DFT results

MgB [R-3m] was studied in r2SCAN meta-GGA, where its volume equals 13 Å³ per atom.

Within HSE12s, HfZr2Tl6Ga3 [Fmmm] is found to have a volume of 22 Å³ per atom.

Ti5Co4Al [P4/mmm] was studied in MACE-MPA-0 (machine-learned potential), where its volume equals 14 Å³ per atom.

Cd4HgS3Se2 [R3m] was studied in PET-MAD-S 1.6 (machine-learned potential), where its volume equals 27 Å³ per atom.

V8N [P4_2/mnm] was studied in GAM, where its volume equals 13 Å³ per atom.

RuCo4InGa2 [I4/mmm] was studied in DFT (PBEsol), where its volume equals 12 Å³ per atom.

Ta5Te4 [I4/m] was studied in r2SCAN meta-GGA (remark: doubtful: it relaxed to a cell whose proportions differ from the given one's by over 8%), where its volume equals 24 Å³ per atom.

Nb3W2Mo [P4/mmm] was studied in r2SCAN meta-GGA, where its volume equals 17 Å³ per atom.

AuCu4 [I4/m] was studied in DFT (PBEsol), where its volume equals 13 Å³ per atom.

Within r2SCAN+D3(BJ), LiBa2CuP2 [P-6m2] is found to have a volume of 24 Å³ per atom.

Within r2SCAN meta-GGA, BaPt2Ga2 [P4/nmm] is found to have a volume of 21 Å³ per atom.

Sn4Cd5PbSe2Te8 [Amm2] was studied in PET-OMAD-S (machine-learned potential), where its volume equals 28 Å³ per atom.

Within PET-OMat-S (machine-learned potential), ZrTa2C3 [C2/c] is found to have a volume of 12 Å³ per atom.

Measurements on MgS (Fm-3m) find a volume of 17.61 Å³/atom (diffraction). zincblende magnesium sulfide was studied in r2SCAN meta-GGA, where its volume equals 23 Å³ per atom.

Within EAM (force field), Au5Ag2Cu [I4/mmm] is found to have a volume of 16 Å³ per atom.

Within PET-OMat-S (machine-learned potential), Ni4MnFe3 [I4/mmm] is found to have a volume of 11 Å³ per atom.

Ag6AsPO8 [R3] was studied in MACE-MPA-0 (machine-learned potential), where its volume equals 15 Å³ per atom.

Ta5Sn [Cmmm] was studied in PET-OMat-S (machine-learned potential), where its volume equals 19 Å³ per atom.

Within DFT (PBEsol), Ag3ZnIn8 [Pm-3m] is found to have a volume of 23 Å³ per atom.

HfNbCoSi2 [C2/m] was studied in r2SCAN meta-GGA, where its volume equals 15 Å³ per atom.

Within DFT (PBEsol), ZrTi3B2 [Cm] is found to have a volume of 14 Å³ per atom.

Within DFT (PBEsol), Hf3Rh2PdAl3 [P-62m] is found to have a volume of 17 Å³ per atom.

In the lab, SrO2 (I4/mmm) shows a volume of 13.76 Å³/atom (diffraction). strontium peroxide [Immm] was studied in MACE-MPA-0 (machine-learned potential), where its volume equals 16 Å³ per atom.

BaZn2Sb2 [P-3m1] was studied in DFT (PBEsol), where its volume equals 28 Å³ per atom.

Within rev-vdW-DF2, TaPtSe2Te2 [Pm] is found to have a volume of 25 Å³ per atom.

Cs2WOBrCl4 [I4mm] was studied in r2SCAN meta-GGA, where its volume equals 31 Å³ per atom.

Within vdW-DF3-opt1, SrZnGa3 [Fmm2] is found to have a volume of 20 Å³ per atom.

CoPtNi2Si5 [P3m1] was studied in r2SCAN meta-GGA, where its volume equals 13 Å³ per atom.

Ca3Zn2Si4 [C2/m] was studied in r2SCAN meta-GGA, where its volume equals 21 Å³ per atom.

Zr4Se2TeS5 [Cm] was studied in rVV10, where its volume equals 25 Å³ per atom.

Within DFT (PBEsol), Mn2FeAs [F-43m] is found to have a volume of 11 Å³ per atom.

Within DFT (PBEsol), CaSnSeS [I-4m2] is found to have a volume of 25 Å³ per atom.